Computed values

Task: estimate the DFT-HSE06 result for Ba1 Eu1 S4 Si1 [P2_1/m].
Answer: calculated band gap 2.27 eV

Task: estimate the DFT-r2SCAN result for N2 O1 Ti2 [P1].
Answer: elastic constant (C24) 0.0 GPa, elastic constant (C25) -0.7 GPa, elastic constant (C26) -2.3 GPa, elastic constant (C34) -3.5 GPa, elastic constant (C35) 0.3 GPa and elastic constant (C36) 0.7 GPa

Q: What does DFT-r2SCAN give for Al8 Fe4 Tm1 [I4/mmm]?
A: The energy of formation is -0.38 eV per atom.

Q: What does DFT-r2SCAN give for tungsten trioxide (WO3) [P-42_1m]?
A: The nearest neighbours (W–O) is 1.74 Å.

Q: What does r2SCAN+rVV10 give for Ag2 Hg1 S1 Se3 Sn1 [Cm]?
A: The elastic constant (C46) is -0.7 GPa.

Task: estimate the DFT-r2SCAN result for Tl4UO2(PO4)2 [P42/nmc].
Answer: mean Bader charge (Tl) 0.82 e, mean Bader charge (U) 3.09 e, mean Bader charge (P) 3.84 e and mean Bader charge (O) -1.41 e

Q: What does DFT-r2SCAN give for Eu2MgSi2O7 [P-421m]?
A: The magnetisation is 0.99 T.
When it is measured, the saturation moment per atom is 1.1 μB (powder, M(H) up to 9 T at 1.8 K).

Task: estimate the DFT-r2SCAN result for Cu3 S8 V4 [Cm].
Answer: mean Bader charge (Cu) 0.57 e, mean Bader charge (V) 1.51 e and mean Bader charge (S) -0.97 e

Task: estimate the DFT-r2SCAN result for Ca2 Mg1 O8 Ra1 Si2 [P-3].
Answer: electrons per atom (filled shells, Si 3p) 0.9, band centre from the valence band top (filled shells, Si 3p) -3.59 eV, electrons per atom (filled shells, O 2p) 5.3 and band centre from the valence band top (filled shells, O 2p) -2.06 eV

Q: What does DFT-r2SCAN give for Cr1 Ge1 Mn2 [F-43m]?
A: The plasma frequency is 3.86 eV, the rms Fermi velocity is 4.28 ×10⁵ m/s, the resistivity times mean free path is 14.9 ×10⁻¹⁶ Ω m² and the spin polarisation of current is -38 %.

Q: What does DFT-r2SCAN give for Cu5 Sc4 Y1 [P4/mmm]?
A: The permittivity at 633 nm (ε1) is -2.3 and the permittivity at 633 nm (ε2) is 7.6.

Q: What does DFT-r2SCAN give for Mn1 Pt2 Zn1 [P4/mmm]?
A: The states at the Fermi level is 0.26 per eV per atom.

Q: What does DFT-HSE06 give for NaUGeO5 [C2/c]?
A: The calculated band gap is 3.91 eV.

Q: What does DFT-r2SCAN give for Fr2TlScF6 [Fm-3m]?
A: The mean Bader basin volume (Fr) is 39.2 Å³, the mean Bader basin volume (Tl) is 27.2 Å³, the mean Bader basin volume (Sc) is 8.1 Å³ and the mean Bader basin volume (F) is 16.1 Å³.

Task: estimate the r2SCAN+rVV10 result for Ba2 Pa1 Rb3 Te6 [C2/m].
Answer: mean Bader basin volume (Rb) 31.1 Å³, mean Bader basin volume (Ba) 29.7 Å³, mean Bader basin volume (Pa) 22.6 Å³ and mean Bader basin volume (Te) 55.5 Å³

Q: What does r2SCAN+rVV10 give for C10H8N2O8 [P21/c]?
A: The elastic constant (C44) is 4.7 GPa, the elastic constant (C55) is 11.5 GPa, the elastic constant (C66) is 26.1 GPa, the elastic constant (C15) is -12.8 GPa, the elastic constant (C25) is -7.6 GPa and the elastic constant (C35) is -0.1 GPa.

Q: What does DFT-r2SCAN give for C7 Cr2 Y5 [Cmmm]?
A: The resistivity times mean free path along worst axis is 610 ×10⁻¹⁶ Ω m².

Q: What does DFT-r2SCAN give for Ge1 O4 Rb4 [P2_1/c]?
A: The elastic constant (C11) is 58.6 GPa, the elastic constant (C12) is 28.1 GPa, the elastic constant (C13) is 26.1 GPa, the elastic constant (C22) is 46.1 GPa, the elastic constant (C23) is 9.3 GPa and the elastic constant (C33) is 49.8 GPa.

Task: estimate the DFT-r2SCAN result for Cu3 S3 Se1 Si1 [Cm].
Answer: elastic constant (C44) 45.1 GPa, elastic constant (C55) 45.4 GPa, elastic constant (C66) 17.9 GPa, elastic constant (C15) -0.7 GPa, elastic constant (C25) -0.8 GPa and elastic constant (C35) -2.0 GPa

Task: estimate the DFT-r2SCAN result for Ba4 O12 Re2 Rh1 [R3m].
Answer: mean Bader basin volume (Ba) 22.1 Å³, mean Bader basin volume (Rh) 11.4 Å³, mean Bader basin volume (Re) 9.0 Å³ and mean Bader basin volume (O) 12.9 Å³

Q: What does r2SCAN+U give for Ba2 F11 Mn2 Y1 [P3_2]?
A: The electrons per atom (filled shells, F 2p) is 5.7 and the band centre from the valence band top (filled shells, F 2p) is -4.22 eV.

Q: What does DFT-r2SCAN give for Al2 Co2 Fe2 Hf1 Ti1 [P-4m2]?
A: The quadrupole coupling size (Co) is 1.28 MHz and the highest NQR line (Co) is 0.274 MHz.

Q: What does r2SCAN+rVV10 give for platinum ditelluride (PtTe2) [Pnma]?
A: The energy of formation is -0.36 eV per atom.
Experiment gives PtTe2 (P-3m1) a formation enthalpy of -81 kJ/mol (powder, 298.15 K, calorimetry).

Task: estimate the r2SCAN+rVV10 result for C10H8N2Se [P-1].
Answer: mean Bader charge (C) 0.16 e, mean Bader charge (H) 0.08 e, mean Bader charge (N) -1.29 e and mean Bader charge (Se) 0.32 e